DFT results

With RS-DDH, we obtain for Se on the N site in ZnCN2 (zinc carbodiimide) [C2] (1 in 16) a computed largest energy gap near the Fermi level of 3.198 eV, a computed E_gap (HOMO-LUMO) of 3.198 eV, a net magnetic moment of the simulation cell (spin only) of 1 Bohr magnetons and a largest local magnetic moment (spin contribution) of 0.162 Bohr magnetons. As measured, undoped ZnCN2 (I-42d) has a band gap of 4.32 eV (indirect gap). With r²SCAN, we obtain for a neutral Li interstitial in Pb7S2Se3Te2 [P-1] (28-atom cell) a max. displacement of host atoms of 0.376 angstrom.